Calculated properties

We ran HSE06@PBE on β-cristobalite silica [Fd-3m] and found that its calculated bandgap is 7.21 eV. When SiO2 (amorphous) is measured, the band gap is 8.9 eV (approximate). We ran HSE06@PBE on ZrGeSiO6 [P2] (at 10 GPa) and found that its calculated bandgap is 6.51 eV. When ZrSnSi2O8 [Immm] (-1.5% biaxial strain in the (001) plane) is calculated with HSE06@PBE, the calculated bandgap is 4.69 eV. We ran mBJ on HgMgSeTe [Pmm2] and found that its calculated bandgap is 1.16 eV. When ordered AlP0.5As0.5 [R3m] (+1.5% biaxial strain in the (0001) plane) is calculated with HSE06@PBE, the calculated bandgap is 2.16 eV. When ordered MoSe0.75Te1.25 [Pm] (+3% uniaxial strain along [010]) is calculated with r2SCAN+rVV10, the calculated bandgap is 0.00 eV. We ran GW (G₀W₀@PBE) on Ge2Si [P3m1] and found that its calculated bandgap is 0.88 eV. When gamma-silicon nitride is calculated with PW91, the calculated bandgap is 3.34 eV. Experimentally, it has a band gap of 4.8 eV (cubic spinel, powder, soft X-ray absorption and emission spectroscopy).